First-principles data

At the DFT (LDA) level, ZrRuFeSn [F-43m] shows a V/N of 15.3 A^3/atom. According to OFR2, Be3CdZn2Te6 [P3m1] has a V/N of 26.0 A^3/atom. According to hybrid DFT (HSE06), ZnAl4Sb4S [R3m] has a V/N of 27.7 A^3/atom. At the hybrid DFT (HSE06) level, ordered Ta0.5Nb0.5Bi [Pmm2] (-1% equibiaxial strain in (010)) shows a V/N of 22.3 A^3/atom. At the r2SCAN+SOC level, Nb5Mo3 [Pmm2] shows a V/N of 17.0 A^3/atom. In experiments on unstrained ZnS (F-43m), the volume is 19.84 Å³/atom (diffraction). At the PBEsol+D3 level, cubic ZnS (+0.5% equibiaxial strain in (111)) shows a V/N of 18.8 A^3/atom. At the MACE-MPA-0 (machine-learned potential) level, NbMoN [P4/nmm] (+2% biaxial strain in the (001) plane) shows a V/N of 12.7 A^3/atom. Experimentally, CrPt3 (Pm-3m) has a volume of 14.52 Å³/atom (diffraction). At the DFT (LDA) level, L12 CrPt3 [Pm-3m] shows a V/N of 14.1 A^3/atom. According to PET-OMAD-S (machine-learned potential), TaAuAl [I4mm] has a V/N of 16.2 A^3/atom. According to DFT (LDA), Au5Ge [P-1] has a V/N of 16.8 A^3/atom. At the DFT-PBEsol level, Ba2TaSnO6 [P4/mmm] (P = 4 GPa) shows a V/N of 13.9 A^3/atom. According to MACE-MPA-0 (machine-learned potential), HfZrCu [P4/nmm] has a V/N of 19.2 A^3/atom. According to DFT-PBEsol, SiGe [R-3m] (+3% biaxial strain in the (11-20) plane) has a V/N of 22.4 A^3/atom. According to DFT (r2SCAN), MgCd3Pt4In4 [P-43m] has a V/N of 21.6 A^3/atom. According to DFT (r2SCAN), TiWVC3 [P3m1] (-0.5% equibiaxial strain in (10-10)) has a V/N of 9.7 A^3/atom. At the WC level, Hf2CN [Pnnm] shows a V/N of 11.9 A^3/atom. At the DFT (r2SCAN) level, ZnInAlTe4 [I-4] shows a V/N of 32.9 A^3/atom. Experimentally, unstrained NaO3 (Imm2) has a volume of 13.33 Å³/atom (diffraction). At the DFT-PBEsol level, NaO3 [P21] (-1% [001] uniaxial strain) shows a V/N of 13.4 A^3/atom. At the DFT (r2SCAN) level, In2Ga2AlAs4P [Cm] shows a V/N of 24.4 A^3/atom. According to HISS, MnFeZn4 [P4/mmm] (+1.6% [100] uniaxial strain) has a V/N of 14.6 A^3/atom. When PbTiO3 (P4mm) is measured, the volume is 12.67 Å³/atom (158 K, diffraction). At the hybrid DFT (HSE06) level, PbTiO3 [Imma] shows a V/N of 13.1 A^3/atom. At the DFT (r2SCAN) level, Sc4MgAg [P4/mmm] shows a V/N of 23.0 A^3/atom. At the r2SCAN+rVV10 level, Ca2Ge4AsP3 [Pm] shows a V/N of 20.9 A^3/atom. At the DFT-PBEsol level, Hf2CrMn3 [R-3m] shows a V/N of 13.8 A^3/atom.